Simulation summary

compound, symmetry, case, theory, volume [Å³ per atom], observed
Nb2YCs3O8, P-3m1, -, SevenNet-l3i5 (machine-learned potential), 21.6, -
Y3AuAg2, P-3m1, -, HSE06, 23.8, -
2H-tantalum disulfide, -, uniaxial strain ε = +3% along [11-20], r2SCAN+D3(BJ)-ATM, 19.8, unstrained TaS2 (P63/mmc): volume 19.18 Å³/atom (diffraction)
lead hafnate, R3m, -, PBEsol, 14.1, "PbHfO3 (Pbam): volume 14.10 Å³/atom (100 K, diffraction)"